{"compound": "Fe3N2 (iron nitride)", "space_group": "Pnma, #62", "system": "(001) surface plane, 22.0 Å thick", "method": "AM05", "net magnetization [μB/atom]": 1.3}
{"compound": "L10 VIr", "space_group": "P4/mmm, #123", "system": "niobium replacing iridium, site fraction 1/16", "method": "DFT (r2SCAN)", "substitutional energy [eV]": 0.9}
{"compound": "TiSiGe", "space_group": "P2/c", "system": "(001) surface, 8.4 Å film", "method": "PET-MAD-S 1.6 (machine-learned potential)", "surface formation energy [J/m2]": 1.7}
{"compound": "(110)-oriented intermetallic ZnSnBi2 surface", "space_group": "I-42d, #122", "system": "9.1 Å thick", "method": "SG4", "remark": "doubtful: it includes the strain energy of another functional's geometry", "surface formation energy [J/m2]": 0.4}
{"compound": "Ti6Ga2P", "space_group": "P-62m", "method": "hybrid DFT (HSE06)", "average DOS within approximately ±0.4 eV of the Fermi level [states/eV per atom]": 0.609}
{"compound": "YCo3O6 (yttrium cobalt oxide)", "space_group": "C2/m, #12", "system": "manganese replacing cobalt (site 1 of 2), site fraction 1/9", "method": "DFT (r2SCAN)", "net spin magnetisation per cell [Bohr magnetons]": 4, "largest local magnetic moment (spin contribution) [Bohr magnetons]": 3.435}
{"compound": "Hf2ZrNi4Sb4", "space_group": "I-42m", "system": "Rh substituting for Ni, 1 in 16", "method": "hybrid DFT (HSE06)", "theoretical maximum bandgap in the neighbourhood of the Fermi energy [eV]": 0.722, "theoretical HOMO-LUMO energy gap ΔE_HL [eV]": 0.000}
{"compound": "Ga3AlSbAs3", "space_group": "Amm2, #38", "method": "DFT (r2SCAN)", "mean separation ⟨d⟩ between arsenic and its 4 closest neighbors [Å]": 2.486}
{"compound": "rock-salt GaTe", "space_group": "Fm-3m", "method": "DFT (LDA)", "average DOS within approximately ±0.4 eV of the Fermi level [states/eV per atom]": 0.389}
{"compound": "CdI2 (cadmium iodide)", "space_group": "R-3m, #166", "system": "sheet, 4-layer slab", "method": "PET-OMat-S+D3(BJ) (machine-learned potential)", "cleavage energy [J/m2]": 0.2}
{"compound": "TaSn4S7Se3", "space_group": "P3m1, #156", "system": "neutral tin-on-selenium antisite (site 2 of 3), 45-atom simulation cell", "method": "r²SCAN+D3(BJ)", "mean outward displacement of first-shell atoms from the defect site [Å]": 0.128, "maximum host-atom displacement [Å]": 0.907}
{"compound": "(10-10)-oriented Ba2NF surface", "space_group": "R-3m, #166", "system": "3.4 Å thick", "method": "r²SCAN+D3(BJ)", "IP [eV]": 1.5}
{"compound": "Ti2CrCN2", "space_group": "Immm, #71", "system": "neutral native nitrogen interstitial, 30-atom simulation cell", "method": "DFT (PBEsol)", "average DOS within approximately ±0.4 eV of the Fermi level [states/eV per atom]": 0.452, "spin polarization around the Fermi energy [%]": 12.68, "net spin magnetisation per cell [Bohr magnetons]": 5.789, "largest local magnetic moment (spin contribution) [Bohr magnetons]": 1.709}
{"compound": "intermetallic Ni2PtAgCu4", "space_group": "Pmm2, #25", "method": "optPBE-vdW", "average DOS within approximately ±0.4 eV of the Fermi level [states/eV per atom]": 0.883, "Ni3AgCu4–Pt3AgCu4 mixing energy (Pmm2 endmembers as reference) [meV per atom]": -17.95}
{"compound": "(100)-oriented intermetallic SrAg3Ga surface", "space_group": "I4mm, #107", "system": "7.0 Å thick", "method": "DFT (r2SCAN)", "E_vac − E_F [eV]": 3.8}
{"compound": "Cu3Ge (copper germanide)", "space_group": "P63/mmc, #194", "method": "DFT (PBEsol)", "average DOS within approximately ±0.2 eV of the Fermi level [states/eV per atom]": 0.279}
{"compound": "(10-11)-oriented intermetallic Sc4HfAl2 surface", "space_group": "R-3m, #166", "system": "8.2 Å thick", "method": "hybrid DFT (HSE06)", "E_vac − E_F [eV]": 2.8}
{"compound": "La2Y6Ge3Se5", "space_group": "R-3m, #166", "method": "DFT (PBEsol)", "formation enthalpy [eV atom⁻¹]": -1.6}
{"compound": "BaAg2GeS4", "space_group": "I-42m, #121", "method": "DFT (r2SCAN)", "formation enthalpy [eV atom⁻¹]": -0.9}
{"compound": "(10-11)-oriented intermetallic IrRh2In4 surface", "space_group": "R-3m, #166", "system": "11.5 Å thick", "method": "hybrid DFT (HSE06)", "average DOS within approximately ±0.2 eV of the Fermi level [states/eV per atom]": 0.472}
{"compound": "TaSe4 (tantalum selenide)", "space_group": "P4/mcc, #124", "method": "DFT (r2SCAN)", "formation enthalpy [eV atom⁻¹]": -0.6}
{"compound": "V2FeGa", "space_group": "Ama2", "system": "neutral V-on-Ga antisite, 32-atom cell", "method": "OFR2", "average DOS within approximately ±0.4 eV of the Fermi level [states/eV per atom]": 0.790}
{"compound": "(001)-oriented intermetallic ScPtAg surface", "space_group": "P4/nmm, #129", "system": "8.7 Å thick", "method": "DFT (PBEsol)", "surface formation energy [J/m2]": 1.6}
{"compound": "NaSe (sodium selenide)", "space_group": "P63/mmc, #194", "lab value": "formation enthalpy = -193.9 kJ/mol (reaction calorimetry in liquid ammonia)", "method": "DFT (PBEsol)", "formation enthalpy [eV atom⁻¹]": -0.8}